First-principles data

When IrFe3 (P4/mmm, no. 123) is calculated with DFT (r2SCAN), the maximum local magnetic moment is 3.08 μ_B, the μ_0M_s is 2.18 T, the absolute value of the spin polarization at EF is 12 % and the energetic preference for ferromagnetism over the lowest-lying alternative ordering is 183.6 meV per magnetic atom.
When NiVB2 (Pmma, no. 51) is calculated with DFT (PBE), the total magnetic moment per atom is 0.0 μB/atom.
When perovskite GaSmO3 is calculated with DFT (PBE), the enthalpy of formation is -2.6 eV/atom.
We ran r2SCAN+U on CoSbF8 (P-1, no. 2) and found that its enthalpy of formation is -2.3 eV/atom.
When Be3Ni2Gd (P6/mmm, no. 191) is calculated with DFT (r2SCAN), the maximum local magnetic moment is 7.12 μ_B, the μ_0M_s is 1.20 T, the absolute value of the spin polarization at EF is 10 % and the energetic preference for ferromagnetism over the lowest-lying alternative ordering is 8 meV per magnetic atom.
We ran r2SCAN+U on TcFeRbO5 (C2/m, no. 12) and found that its maximum local magnetic moment is 3.61 μ_B, its μ_0M_s is 0.40 T and its energetic preference for ferromagnetism over the lowest-lying alternative ordering is 12 meV per magnetic atom.
We ran hybrid DFT (HSE06) on TiSiO4 (P3_121, no. 152) and found that its computed E_gap is 6.1 eV.
When CaB3C (P4/mbm, no. 127) is calculated with DFT (r2SCAN), the theoretical density is 2.97 g/cm3, the energy relative to competing phases is 65 meV per atom, the cohesive energy Ec is 6.04 eV/atom and the density of states at the Fermi energy is 0.11 per eV per atom.
We ran DFT (PBEsol) on Ni3Ca (R-3m, no. 166) and found that its maximum local magnetic moment is 0.36 μ_B, its μ_0M_s is 0.16 T, its absolute value of the spin polarization at EF is 25 % and its energetic preference for ferromagnetism over the lowest-lying alternative ordering is 5 meV per magnetic atom.
We ran r2SCAN+U on MnB2O4 (I-4, no. 82) and found that its computed minimum direct energy gap is 4.87 eV.
We ran DFT (r2SCAN) on Pb3CuSm5 (P6_3/mcm, no. 193) (remark: 4f moments left out; the magnetic order is undecided) and found that its maximum local magnetic moment is 0.25 μ_B, its μ_0M_s is 0.07 T, its absolute value of the spin polarization at EF is 4 % and its energetic preference for ferromagnetism over the lowest-lying alternative ordering is 0.0 meV per magnetic atom.
We ran DFT (r2SCAN) on HfU2 (P6/mmm, no. 191) (ISPIN = 1) and found that its B0 is 118 GPa.
We ran r2SCAN+U on NiBaO2 (P2_1/m, no. 11) and found that its theoretical density is 5.74 g/cm3.
When LaSr2I7 (P2_1/m, no. 11) is calculated with hybrid DFT (HSE06), the computed E_gap is 3.7 eV.
When defect chalcopyrite Al2ZnSe4 is calculated with DFT (r2SCAN), the cell volume per atom is 24 A^3/atom. Experiment gives Al2ZnSe4 (I-4) a volume of 23.58 Å³/atom (diffraction).
When GaCsI4 (I-4, no. 82) is calculated with G0W0 with spin-orbit coupling, the computed E_gap is 4.4 eV.
We ran r2SCAN+rVV10 on NbCo2Pt (P4/mmm) and found that its enthalpy of formation is -0.3 eV/atom.
We ran DFT (r2SCAN) on γ-Nb4N3 and found that its B0 is 301 GPa.
When Al(OH)3 (R3c) (no spin) is calculated with r2SCAN+rVV10, the theoretical density is 2.74 g/cm3 and the cohesive energy Ec is 4.66 eV/atom. Experimentally, Al(OH)3 (P21/c) has a cohesive energy of 716.42 kcal/mol (enthalpy of atomisation at 298.15 K). Experimentally, Al(OH)3 (phase not stated) has a density of 2420 kg/m³, or 2.42 g/cm³ (298 K).
When Ca7Na (Im-3m, no. 229) is calculated with DFT (r2SCAN), the theoretical density is 1.48 g/cm3, the cohesive energy Ec is 1.91 eV/atom and the density of states at the Fermi energy is 1.281 per eV per atom.
We ran DFT (PBE) on FeNaS2 (I-42d, no. 122) and found that its theoretical density is 2.59 g/cm3, its energy relative to competing phases is 41 meV per atom and its cohesive energy Ec is 3.74 eV/atom.
When In2Ba3P4 (C2/c, no. 15) is calculated with DFT (r2SCAN), the computed E_gap is 1.5 eV.
We ran PBEsol+DMFT at 600 K, paramagnetic on RuLiO3 (R3c, no. 161) (double counting: following, kelvin: 600) and found that its DMFT spectral gap in the paramagnetic state is 0.0 eV, its correlation-induced mass enhancement calculated with DMFT is 2.0, its electronic specific heat coefficient γ per formula unit from dynamical mean-field theory is 17.5 mJ/(mol K²), its maximum persistent local magnetic moment along one axis in the paramagnetic state (DMFT) is 0.9 μ_B and its largest equal-time local moment ⟨m_z²⟩^(1/2) from dynamical mean-field theory (DMFT) is 1.90 μ_B.
When ZnLi2GeO4 (Pc, no. 7) is calculated with hybrid DFT (HSE06), the total magnetic moment per atom is 0.0 μB/atom.